Computed values

Task: estimate the DFT-r2SCAN result for TaMnAl5Si (P4/mmm).
Answer: bulk modulus 123 GPa

Q: What does r2SCAN+rVV10 give for Ca2Cs7H11 (I4/mmm, No. 139)?
A: The bulk modulus is 15 GPa.

Task: estimate the DFT-r2SCAN result for CdBaO2 (P3121, No. 152).
Answer: bulk modulus 75 GPa

Q: What does DFT-r2SCAN give for ordered Cs0.5Rb0.5Zn4SbTe3O16 (P-1, No. 2)?
A: The bulk modulus is 94 GPa.

Q: What does r2SCAN+rVV10 give for Ti5W2O16 (C2/m)?
A: The bulk modulus is 118 GPa.

Task: estimate the DFT-r2SCAN result for Al2ZnAs2Te (C2221, No. 20).
Answer: bulk modulus 65 GPa

Task: estimate the DFT-r2SCAN result for Ga3Ni3Si4 (Im-3m, No. 229).
Answer: bulk modulus 143 GPa

Q: What does r2SCAN+rVV10 give for Ru4ZnGa2Sn (P4/mmm)?
A: The bulk modulus is 219 GPa.

Q: What does DFT-r2SCAN give for GaZn8LiSe2S8 (P21, No. 4)?
A: The bulk modulus is 68 GPa.

Task: estimate the DFT-r2SCAN result for ordered CsIn0.5Al0.5O2 (I-4, No. 82).
Answer: bulk modulus 63 GPa

Q: What does r2SCAN+rVV10 give for AgKSe (P63/mmc, No. 194)?
A: The bulk modulus is 34 GPa.

Q: What does DFT-r2SCAN give for Pb3Ca2O8 (C2/m, No. 12)?
A: The bulk modulus is 101 GPa.

Q: What does DFT-r2SCAN give for ReAgCaO5 (P4/nmm, No. 129)?
A: The bulk modulus is 70 GPa.

Task: estimate the DFT-r2SCAN result for Sc2Te2Se (Fddd).
Answer: bulk modulus 43 GPa

Q: What does DFT-r2SCAN give for LiMg2Pd2 (I4/mmm)?
A: The bulk modulus is 67 GPa.

Task: estimate the r2SCAN+rVV10 result for 1T-TiTe2 (P-3m1).
Answer: bulk modulus 31 GPa
In the lab, TiTe2 (P-3m1) shows a bulk modulus of 28.6 GPa (1T, CdI2-type trigonal, powder, high-pressure synchrotron XRD).

Q: What does DFT-r2SCAN give for GeMo2O6 (P42/mnm, No. 136)?
A: The bulk modulus is 261 GPa.

Q: What does DFT-r2SCAN give for Zr6ZnN3 (P21/m, No. 11)?
A: The bulk modulus is 149 GPa.

Q: What does DFT-r2SCAN give for MgBe2Cl6 (Fdd2)?
A: The bulk modulus is 10 GPa.

Q: What does DFT-r2SCAN give for Ta3Be2N4 (P63/mmc, No. 194)?
A: The bulk modulus is 304 GPa.

Task: estimate the DFT-PBEsol result for Pd5CuLa2S8 (Pmmm, No. 47).
Answer: bulk modulus 110 GPa

Q: What does DFT-PBEsol give for Ba5Ge3 (P4/ncc, No. 130)?
A: The bulk modulus is 26 GPa.

Q: What does r2SCAN+U give for Y2NiMnO6 (yttrium nickel manganite) (P21/c, No. 14)?
A: The bulk modulus is 194 GPa.

Q: What does DFT-r2SCAN give for Ca3MgO (Pm-3m)?
A: The bulk modulus is 44 GPa.

Task: estimate the DFT-r2SCAN result for TcTiSi (P-62m, No. 189).
Answer: bulk modulus 218 GPa

Q: What does r2SCAN+D4 give for Lu2YC (Immm)?
A: The bulk modulus is 64 GPa.

Q: What does DFT-r2SCAN give for NiCo2Nb3Si3 (Pnma, No. 62)?
A: The bulk modulus is 226 GPa.

Task: estimate the DFT-r2SCAN result for YGe3 (P63/mcm, No. 193).
Answer: bulk modulus 55 GPa

Q: What does r2SCAN+U give for MoScO3 (R-3, No. 148)?
A: The bulk modulus is 194 GPa.

Q: What does DFT-r2SCAN give for HoNi5Si3 (Pnma)?
A: The bulk modulus is 181 GPa.

Task: estimate the DFT-r2SCAN result for CuBS2 (I-42d).
Answer: bulk modulus 123 GPa

Task: estimate the DFT-r2SCAN result for BeZnTe2 (Pna21, No. 33).
Answer: bulk modulus 54 GPa